DFT results

PBE+D3(BJ) gives PtZrS2Se2 (P2/m, #10) (remark: doubtful) a CBM effective mass of 0.43 m_e.
r2SCAN+D3(BJ) gives ZrSnSSe3 (P3m1) (-2.4% biaxial strain in the (0001) plane) a harmonic average of the effective mass of holes over crystal directions of 0.493 m_e, a strain-induced change in total energy of 14.11 meV atom⁻¹ and a direction-averaged in-plane stress σ_ip (positive for tension) of -3.843 GPa.
GGA-PBEsol predicts that Al (aluminum) has a density of states within about 0.2 eV of the Fermi energy of 0.391 states/eV per atom and a mean magnitude of the group velocity on the Fermi surface of 14.95 10⁵ m/s.
SevenNet-l3i5 (machine-learned potential) gives LaSc2BO6 (R32) a mean atomic volume of 12 Å³/atom.
PET-OMAD-S (machine-learned potential) gives AlGaNP (P3m1, #156) a frequency of the lowest Γ-point optical mode (negative values denote imaginary frequencies) of 112.0 cm^-1.
r²SCAN gives Fe2Li4O5 (C2/c, #15) a magnetic moment per atom of 0.0 μB per atom.
GGA-PBEsol gives PdCo (R-3m, #166) (3 GPa) a mean atomic volume of 13 Å³/atom.
GGA-PBEsol gives Ga2InP2As (P3m1, #156) (6 GPa) a mean atomic volume of 21 Å³/atom.
r²SCAN predicts that PdPt3Si4 (Pm, #6) has an E_f of -0.7 eV/atom.
LDA gives MoSeTe (R3m, #160) (biaxially strained by -1% in the (0001) plane) a calculated E_g^dir of 1.223 eV.
r²SCAN gives γ-VH2 (Fm-3m) a density of states within about 0.4 eV of the Fermi energy of 0.480 states/eV per atom and a maximum phonon frequency at Γ (simulation cell) of 1445 cm^-1.
GGA-PBE gives Ga2NAs (P3m1, #156) a lattice parameter a of 3.630 Å, a cell parameter along the c axis of 6.098 Å, a ρ_calc of 5.450 g/cc, an average nearest-neighbor distance of 2.118 Å, a minimum first-shell coordination distance d_min of Ga of 1.971 Å and a longest center-to-vertex distance in the Ga coordination polyhedron of 2.159 Å.
r²SCAN gives hexagonal Ag2O (P-3m1) (+4.5% biaxial strain in the (0001) plane) a mean atomic volume of 15 Å³/atom. As measured, unstrained Ag2O (Pn-3m) has a volume of 17.98 Å³/atom (diffraction).
SevenNet-0 (machine-learned potential) predicts that WTiC (P3m1, #156) (biaxially strained by +2% in the (10-10) plane) has a mean atomic volume of 13 Å³/atom.
PET-OMat-S+D3(BJ) (machine-learned potential) gives ordered W0.25Mo0.75S2 (Imm2, #44) (-0.75% uniaxial deformation along [100]) a mean atomic volume of 17 Å³/atom.
HSE gives cristobalite-type boron phosphate (-1.5% [110] uniaxial strain, lateral dimensions fixed) a calculated bandgap of 9.3 eV.
GGA-PBEsol gives Au5Sb (R32) (-1.6% biaxial strain in the (0001) plane) (remark: doubtful) a minimum first-shell coordination distance d_min of Sb of 2.946 Å and a longest center-to-vertex distance in the Sb coordination polyhedron of 2.946 Å.
PET-MAD-S 1.6 (machine-learned potential) gives Cu2Ga (I4/mmm, #139) (remark: without LO-TO splitting) a maximum zone-center phonon frequency (no LO-TO splitting) of 204 cm^-1.
MACE-MPA-0 (machine-learned potential) predicts that FePdPt2 (Pmmm) has a modulus of rigidity (Hill average) of 92.42 GPa, a polycrystalline Young's modulus (Hill) of 243.1 GPa, a Hill-averaged Poisson ratio of 0.315, a longitudinal sound speed in the polycrystalline material of 4.718 km s⁻¹, a S-wave velocity of the polycrystalline material of 2.450 km s⁻¹ and a Debye temperature from elastic constants of 331.8 K.
GGA-PBEsol gives CuBS2 (I-42d, #122) (biaxially strained by -0.5% in the (001) plane) a strain-induced change in total energy of 0.544 meV atom⁻¹.
HSE06@PBE gives HgMgSeTe (R3m, #160) (-1.5% uniaxial deformation along [1-100]) a calculated E_g^dir of 0.952 eV.
rev-vdW-DF2 predicts that ReAuLiCl6 (R3, #146) has a mean atomic volume of 22 Å³/atom.
LDA gives GaInCl2Br2 (C2/m, #12) (biaxially strained by -1% in the (100) plane) a mean atomic volume of 25 Å³/atom.
GGA-PBE predicts that AgRuO3 (Fd-3m, #227) (remark: doubtful: it includes the strain energy of another functional's geometry) has an E_f of -0.6 eV/atom.
r²SCAN gives CaO2 (I4/mmm) (remark: doubtful) a cell parameter along the c axis of 6.734 Å. When it is measured, a = 3.55, c = 5.92 Å (C11).
PET-OMat-S (machine-learned potential) gives ZnMgCd2Te4 (Ama2, #40) a S-wave velocity of the polycrystalline material of 1.698 km s⁻¹ and a Debye temperature from elastic constants of 174.6 K.
MACE-MPA-0 (machine-learned potential) predicts that Sc5B2N7 (C2/m, #12) has an E_f of -1.2 eV/atom.
PET-MAD-S 1.6+D3(BJ) (machine-learned potential) predicts that fluorite magnesium fluoride (Fm-3m, #225) has an E_f of -3.7 eV/atom. In experiments on MgF2 (P42/mnm), the formation enthalpy is -1124 kJ/mol (298 K, fluorine bomb calorimetry).
GGA-PBE predicts that Sn7Mn18Mg3 (R3, #146) has an E_f of 0.3 eV/atom.
GGA-PBEsol predicts that Sn2NiPdAg4 (Pm, #6) (biaxially strained by +2% in the (001) plane) has a longest center-to-vertex distance in the Sn coordination polyhedron of 3.133 Å and a lattice strain Δd/d_0 of the (001) planes of -2.310 %.
LDA predicts that Mn2Sb2Te5 (P-3m1, #164) (shear strain of +4.5% between the [1-100] and [0001] directions) has a magnetic moment per atom of 1.1 μB per atom.
GGA-PBE predicts that NbRu (P4/mmm) has a frequency of the lowest Γ-point optical mode (negative values denote imaginary frequencies) of 132.4 cm^-1.